| Formula | Symmetry | System | Theory | Remark | Highest zone-center phonon frequency [cm-1] | lab value |
|---|---|---|---|---|---|---|
| NbSSe | - | sheet | PBE | without LO-TO splitting | 359 | - |
| ScBN2 | P3m1 | - | AM05 | without LO-TO splitting | 1070 | - |
| Cs2SeBr3I3 | R3m | - | SevenNet-l3i5 (machine-learned potential) | without LO-TO splitting | 186 | - |
| PdNiZn2 | Pmmm | - | PBE | without LO-TO splitting | 220 | - |
| CuAu-type copper indium diselenide | - | - | PBEsol+D3 | without LO-TO splitting | 223 | CuInSe2 (I-42d): highest zone-centre phonon = 212 cm⁻¹ (unpolarised far-infrared reflectivity) |
| intermetallic Ag2CoAl | P4/mmm | at 6 GPa | EAM (force field) | without LO-TO splitting | 307 | - |
| Na4AsBr | I4/mmm | -1% biaxial strain in the (001) plane | LDA | without LO-TO splitting | 225 | - |
| tin niobium titanium oxide Sn2NbTiO6 | I4mm | - | SevenNet-0 (machine-learned potential) | doubtful: it relaxed to a cell whose proportions differ from the given one's by over 8%; without LO-TO splitting | 848 | - |
| intermetallic NaSn2 | Fd-3m | - | SevenNet-0 (machine-learned potential) | without LO-TO splitting | 175 | - |
| indium antimonide-I | - | - | PBE | without LO-TO splitting | 165 | highest zone-centre phonon = 179.6 cm⁻¹ (zincblende, 300 K, polarized micro-Raman) |
| magnesium phosphide | P-3m1 | - | PW91 | without LO-TO splitting | 334 | - |
| lanthanum iron aluminum oxide La2FeAlO6 | P4/mmm | - | PET-OMat-S (machine-learned potential) | without LO-TO splitting | 680 | - |
| lutetium bismuth aluminum oxide LuBiAl2O6 | P4/mmm | at 2.5 GPa | MACE-MPA-0+D3(BJ) (machine-learned potential) | without LO-TO splitting | 805 | - |
| In4SeS3 | P3m1 | - | PET-OMAD-S+D3(BJ) (machine-learned potential) | without LO-TO splitting | 295 | - |
| MgZnSi2O6 | R3 | - | r2SCAN | without LO-TO splitting | 795 | - |
| copper aluminum ditelluride | P3m1 | - | SevenNet-0 (machine-learned potential) | without LO-TO splitting | 346 | - |
| ScAlN2 | P4/mmm | - | PBE | without LO-TO splitting | 616 | - |
| elpasolite Cs2NaBiF6 | Fm-3m | - | PBE+U | without LO-TO splitting | 452 | - |
| PbZn2S2Se | P3m1 | - | SevenNet-0 (machine-learned potential) | without LO-TO splitting | 273 | - |
| hafnium diselenide | - | sheet, +2.4% uniaxial strain in its plane, at right angles to a shortest lattice vector | PBEsol | without LO-TO splitting | 222 | - |
| caesium oxide | R-3m | -2% biaxial strain in the (0001) plane | PBE | without LO-TO splitting | 287 | - |
| lead zinc iodide PbZnI4 | P3m1 | - | PET-OMat-S+D3(BJ) (machine-learned potential) | without LO-TO splitting | 155 | - |
| Mg4SiGe | P4/mmm | - | PET-MAD-S 1.6+D3(BJ) (machine-learned potential) | without LO-TO splitting | 347 | - |
| antiperovskite Cr3GaN | - | -3.6% biaxial strain in the (001) plane | r2SCAN | without LO-TO splitting | 859 | - |
| RhAl2 | Fm-3m | on the lattice of PtAl2 | PBEsol | without LO-TO splitting | 291 | - |
| Sn2Pb3SeTe4 | Cm | - | PET-MAD-S 1.6 (machine-learned potential) | without LO-TO splitting | 118 | - |
| rubidium strontium iron arsenide RbSrFe4As4 | C2/m | - | SevenNet-l3i5 (machine-learned potential) | without LO-TO splitting | 277 | - |
| PbSi4C5 | I-4m2 | - | PET-OMat-S (machine-learned potential) | without LO-TO splitting | 848 | - |
| scandium bismuth aluminum oxide Sc2BiAlO6 | R3 | - | SevenNet-0 (machine-learned potential) | without LO-TO splitting | 664 | - |
| TeSe3 | P4/mmm | +0.8% uniaxial strain along [001] | PET-OMAD-S (machine-learned potential) | without LO-TO splitting | 146 | - |
| HgAs2O6 | P-31m | +1.5% biaxial strain in the (0001) plane | PBEsol | without LO-TO splitting | 694 | - |
| TaWC2 | P4/mmm | - | MACE-MPA-0 (machine-learned potential) | without LO-TO splitting | 434 | - |